1. rock-salt BiSe: DFT (PBEsol) (remark: without LO-TO splitting) maximum zone-center phonon frequency (no LO-TO splitting) 107 cm^-1; vs lab value: BiSe (P-3m1): highest zone-centre phonon 156 cm⁻¹ (single crystal, Raman at room temperature)
2. LiLaAg2 (R-3m): HSE06 hybrid DFT (remark: without LO-TO splitting) maximum zone-center phonon frequency (no LO-TO splitting) 341 cm^-1
3. HfNb3CN3 (Pm-3m): PET-OMAD-S (machine-learned potential) (remark: without LO-TO splitting) maximum zone-center phonon frequency (no LO-TO splitting) 544 cm^-1
4. SnO (Pmn21), under +0.75% shear between [100] and [010]: r²SCAN+rVV10 (remark: without LO-TO splitting) maximum zone-center phonon frequency (no LO-TO splitting) 527 cm^-1